DFT results

1. LaY3P4 (space group #221): PET-OMAD-S (machine-learned potential) transverse speed of sound in a polycrystal 3.068 km/s, elastic Debye temperature 356.1 K
2. Sr2AuNi2 (space group #71): HSE (remark: doubtful: it includes the strain energy of another functional's geometry) formation energy -0.2 eV/atom
3. L12 FePt3 (space group Pm-3m): vdW-DF-cx (remark: not the ground state) density of states within about 0.4 eV of the Fermi level 1.118 states/eV per atom, spin polarisation near the Fermi level -41.62 %, largest spin moment on one atom 3.204 μB; vs experimental value: ordered moment = 3.3 μB (for Fe, neutron diffraction)
4. Y2TiInN (space group #123): GGA-PBEsol density of states within about 0.2 eV of the Fermi level 0.672 states/eV per atom, spin polarisation near the Fermi level 19.57 %, shear modulus (Hill average) 68.36 GPa, Young's modulus (Hill average) 168.6 GPa, elastic constant C11 199.7 GPa, elastic constant C12 21.56 GPa
5. Al2C (space group #164): HISS volume 15 Å³/atom
6. CrPt2Pd (space group #123): HSE12 density of states within about 0.2 eV of the Fermi level 0.543 states/eV per atom, spin polarisation near the Fermi level 54.58 %, largest spin moment on one atom 3.633 μB
7. Li2Mg2TlGaO6 (space group #5): LAK hole mass (harmonic mean over directions) 1.070 m_e
8. AgZnSn (space group #186): r²SCAN resistivity times mean free path, ρλ (along c) 15.42 10⁻¹⁶ Ω m²